Computed values

When monoclinic ordered In0.5Ga0.5Te0.5Se0.5 in No. 10 (-1.6% uniaxial strain along [001]) is calculated with PET-MAD-S 1.6 (machine-learned potential), the atomic volume is 25.4 Å3/atom.
We ran GFN1-xTB (tight binding) on trigonal ordered Ge0.25Si0.75 in No. 156 (+1.6% uniaxial strain along [0001], other dimensions held) and found that its calculated energy gap is 0.45 eV.
When Ta2Nb2WC5 in R-3m (+2% biaxial strain in the (0001) plane) is calculated with DFT-PBEsol, the strain energy per atom is 15.22 meV/atom and the mean biaxial stress (tension positive) is 11.66 GPa.
We ran SevenNet-l3i5 (machine-learned potential) on tetragonal Cd2HgSSe2 in No. 119 and found that its atomic volume is 29.0 Å3/atom.
When rhombohedral ordered ZnSn0.5Si0.5O3 in No. 146 is calculated with DFT-PBEsol, the direction-averaged hole mass m_h (harmonic mean) is 2.209 m_0.
When Hf6MoGa2 in P-62m is calculated with DFT-PBEsol, the electronic density of states near the Fermi level (within about 0.2 eV) is 0.836 states/eV per atom.
When hexagonal W6ZnSiSe6 in No. 174 (+2.25% uniaxial strain along [0001]) is calculated with DFT (LDA), the electronic density of states near the Fermi level (within about 0.4 eV) is 0.320 states/eV per atom.
When orthorhombic ordered SrZr0.5Ti0.5O3 in No. 38 (started as Cm) is calculated with DFT-PBE, the atomic volume is 13.6 Å3/atom.
When a sheet of WMoS4 is calculated with DFT (LDA) (remark: without LO-TO splitting), the highest phonon wavenumber at q = 0 (without LO–TO splitting) is 465 1/cm.
When trigonal GaAl2As3 in No. 156 is calculated with HSE06@PBE, the calculated energy gap is 1.64 eV.
We ran SevenNet-l3i5 (machine-learned potential) on ReTaAs3 in Cm and found that its atomic volume is 18.0 Å3/atom.
When Ba2FeMoSe6 in I4/m is calculated with AM05 (remark: doubtful), the calculated energy gap is 0.00 eV.
We ran PET-OMat-S (machine-learned potential) on marcasite-type ruthenium diantimonide (-0.75% biaxial strain in the (100) plane) (remark: without LO-TO splitting) and found that its highest phonon wavenumber at q = 0 (without LO–TO splitting) is 241 1/cm.
We ran B3PW91 on trigonal ordered Ge0.75Si0.25 in No. 156 (-1.5% biaxial strain in the (0001) plane) and found that its calculated energy gap is 1.27 eV.
When monoclinic Hf2Ru5N7 in No. 12 is calculated with PET-OMAD-S (machine-learned potential), the Hill-averaged shear modulus G_H is 98.12 GPa and the E_VRH is 262.9 GPa.
When monoclinic ordered In0.5Al0.5N in No. 8 is calculated with PBE+D3, the calculated energy gap is 1.16 eV. Measurements on In0.5Al0.5N (alloy, wurtzite, P63mc) find an optical gap of 2.56 eV (film, sputtered on sapphire, degenerate n-type 10^20-10^21 cm-3, Burstein-Moss shifted).
We ran MACE-MPA-0 (machine-learned potential) on LiC in Immm (+2% biaxial strain in the (001) plane) (remark: without LO-TO splitting) and found that its highest phonon wavenumber at q = 0 (without LO–TO splitting) is 1764 1/cm. In the lab, unstrained LiC (Immm) shows a highest zone-centre phonon of 1872 cm⁻¹ (powder, Raman at room temperature).
We ran DFT-PBEsol on magnetite (iron(II,III) oxide) in No. 227 (+2% uniaxial strain along [001], other dimensions held) (remark: doubtful) and found that its strain energy per atom is 2.930 meV/atom.
When rhombohedral ordered LiTa0.5Nb0.5O3 in No. 146 (+1.5% biaxial strain in the (10-10) plane) is calculated with DFT-PBEsol, the atomic volume is 11.3 Å3/atom.
We ran DFT-PBEsol on GeSi3O8 in Cmmm (-2.25% uniaxial strain along [010]) and found that its calculated minimum direct energy gap is 3.748 eV.
When tetragonal NaMgAs in No. 129 is calculated with DFT-HSE06, the calculated minimum direct energy gap is 1.789 eV.
We ran PET-MAD-S 1.6 (machine-learned potential) on hexagonal LiAuSe in No. 194 and found that its atomic volume is 20.3 Å3/atom.
We ran PBE0 on trigonal titanium dioxide in No. 154 and found that its calculated minimum direct energy gap is 5.900 eV. Experiment gives TiO2 (anatase, I41/amd) a smallest direct gap of 3.5 eV.
We ran SCAN on TaNbTiN3 in Amm2 (on the lattice of TaNbVN3) and found that its electronic density of states near the Fermi level (within about 0.2 eV) is 0.467 states/eV per atom.